Simulation summary

Within optB86b-vdW, Ag₃Sb (space group P3̄m1) (remark: doubtful) is found to have a mean Fermi velocity ⟨vF⟩ of 11.16 10⁵ m/s.
VFe₂Ga (space group Fm3̄m) was studied in DFT (LDA), where its mean Fermi velocity ⟨vF⟩ equals 2.379 10⁵ m/s.
Within DFT-PBEsol, Ti₂RuCu (space group P4mm) is found to have a mean Fermi velocity ⟨vF⟩ of 2.718 10⁵ m/s, a G_Hill of 71.84 GPa, a modulus of elasticity (Hill average) of 188.9 GPa, a C11 of 238.5 GPa, a C12 of 135.0 GPa and a C13 of 134.1 GPa.
RhIn₃ (space group Pm3̄m) was studied in WC, where its mean Fermi velocity ⟨vF⟩ equals 4.933 10⁵ m/s.
Au2BiSn (space group P-6m2) was studied in DFT-PBEsol (remark: doubtful), where its mean Fermi velocity ⟨vF⟩ equals 7.859 10⁵ m/s.
Within DFT-PBE, hexagonal close-packed lutecium (P = 4 GPa) (remark: doubtful) is found to have a mean Fermi velocity ⟨vF⟩ of 3.154 10⁵ m/s.
Within DFT-PBEsol, L12 Pd₃Pb is found to have a mean Fermi velocity ⟨vF⟩ of 2.098 10⁵ m/s, a G_Hill of 56.07 GPa, a modulus of elasticity (Hill average) of 150.8 GPa, a C11 of 214.6 GPa, a C12 of 134.9 GPa and a C44 of 70.53 GPa.
Within DFT-r2SCAN, tantalum monophosphide (TaP) (space group P6₃/mmc) (remark: doubtful) is found to have a mean Fermi velocity ⟨vF⟩ of 3.918 10⁵ m/s.
hcp lanthanum metal (space group P6₃/mmc) was studied in DFT-r2SCAN (remark: doubtful), where its mean Fermi velocity ⟨vF⟩ equals 3.058 10⁵ m/s.
L12 lanthanum tristannide (cell parameters taken from LaPb₃) was studied in DFT-r2SCAN (remark: doubtful), where its mean Fermi velocity ⟨vF⟩ equals 5.925 10⁵ m/s.
Within r2SCAN+rVV10, ordered In₀.₅Ga₀.₅Sb (space group P4/mmm) (remark: doubtful) is found to have a mean Fermi velocity ⟨vF⟩ of 8.790 10⁵ m/s.
Within DFT-PBEsol, hcp scandium is found to have a mean Fermi velocity ⟨vF⟩ of 2.376 10⁵ m/s, a G_Hill of 34.23 GPa, a modulus of elasticity (Hill average) of 85.73 GPa, a C11 of 107.0 GPa, a C12 of 39.26 GPa and a C13 of 30.17 GPa. In the lab, Sc (P63/mmc) shows a shear modulus of 29.1 GPa (hexagonal), a Young's modulus of 74.4 GPa (hexagonal), a C11 of 98.6 GPa (single crystal, 300 K), a C12 of 45.7 GPa (hcp, single crystal, 298 K) and a C13 of 29.4 GPa (single crystal).
Within WC, hcp metallic silver (remark: doubtful) is found to have a mean Fermi velocity ⟨vF⟩ of 12.78 10⁵ m/s.
Within DFT (LDA), CaCuS₂ (space group P4/mmm) is found to have a mean Fermi velocity ⟨vF⟩ of 5.992 10⁵ m/s.
alpha-zirconium (space group P6₃/mmc) was studied in DFT-PBEsol (remark: doubtful), where its mean Fermi velocity ⟨vF⟩ equals 3.086 10⁵ m/s.
Within DFT-PBE, hcp Re (space group P63/mmc) (+1.2% biaxial strain in the (0001) plane) (remark: doubtful) is found to have a mean Fermi velocity ⟨vF⟩ of 4.598 10⁵ m/s.